TiAlAs2 (space group P3m1) by r2SCAN+rVV10 => volume 20 Å³/atom
triclinic Ru$_{2}$CaSe$_{5}$ (space group P$\bar{1}$) by r²SCAN => volume 20 Å³/atom
monoclinic NiLa$_{2}$Ba$_{2}$As$_{4}$ (space group Pm) by r²SCAN => volume 30 Å³/atom
monoclinic SnBiLuO$_{6}$ (space group P2/c) by r2SCAN+rVV10 => volume 12 Å³/atom
rhombohedral Cu$_{3}$Ti$_{3}$Sb$_{4}$ (space group R3m) by r2SCAN+rVV10 => volume 20 Å³/atom
monoclinic Cu$_{2}$W$_{5}$V$_{3}$ (space group P2$_{1}$/m) by r²SCAN => volume 14 Å³/atom
monoclinic Co$_{2}$As$_{2}$O$_{7}$ (space group C2) by r2SCAN+U => volume 12 Å³/atom [lab value: Co2As2O7 (P-1): volume = 11.81 Å³/atom (295 K, diffraction)]
cubic Ni$_{15}$Co$_{8}$B$_{6}$ (space group Fm$\bar{3}$m) by r²SCAN => volume 10 Å³/atom